First-principles data

- FeTiO3 (iron(II) titanate) (space group Cm): r²SCAN+U cell volume per atom 10 Å³/atom [lab value: FeTiO3 (R-3): volume = 10.53 Å³/atom (diffraction)]